We ran PBEsol on MgS (F-43m) and found that its computed smallest direct gap is 3.326 eV. When ordered Mg₀.₅Cd₀.₅S (R3̄m) (P = 8 GPa) is calculated with HSE06@PBE, the computed smallest direct gap is 2.699 eV. When AlSb (F4̄3m) (under biaxial strain of +3% in the (110) plane) is calculated with HSE06@PBE, the computed smallest direct gap is 1.334 eV. In experiments on AlSb (F-43m), the smallest direct gap is 2.22 eV (single crystal, 300 K, p-type, electroreflectance). When ZrSi₅C₆ (P3m1) is calculated with HSE06@PBE, the computed smallest direct gap is 1.467 eV. We ran HSE06 on Hf₂ZrSSe₅ (P3m1) (under biaxial strain of -1.6% in the (0001) plane) (remark: doubtful: the step to a band edge, which was taken from another method's bands, may not hold here) and found that its computed smallest direct gap is 1.578 eV. We ran HSE06 on wurtzite CdSe (P6₃mc) and found that its computed smallest direct gap is 1.626 eV. When it is measured, the band gap is 1.7 eV (300 K). We ran PBE0 on Pb₂HfTiO₆ (Pmm2) and found that its computed smallest direct gap is 4.343 eV. We ran r2SCAN on Ba₂Zr₂Ti₃O₁₂ (R3̄) and found that its computed smallest direct gap is 3.414 eV. When ilmenite ZnSnO₃ is calculated with HSE06, the computed smallest direct gap is 3.057 eV. Experiment gives it a band gap of 3.7 eV (powder, optical absorption). When Sr₃HfTi₂O₉ (P4/mmm) is calculated with r2SCAN0, the computed smallest direct gap is 4.600 eV. When Pb₃ZrTi₂O₉ (Cmmm) is calculated with PBEsol, the computed smallest direct gap is 2.118 eV. When SnGe5N8 (R-3m) (at 4 GPa) is calculated with HSE06@PBE, the computed smallest direct gap is 2.955 eV. When antifluorite Li₂Se (under biaxial strain of +1% in the (110) plane) is calculated with PBEsol, the computed smallest direct gap is 3.249 eV. When HfSn₃O₈ (Pm) is calculated with PBE, the computed smallest direct gap is 2.291 eV. When VCoSi (F-43m) (+3% uniaxial strain along [001]) is calculated with GW (G0W0@PBE), the computed smallest direct gap is 1.612 eV. We ran PBE0 on ordered Hf₀.₅Ti₀.₅O₂ (I4̄m2) and found that its computed smallest direct gap is 4.898 eV.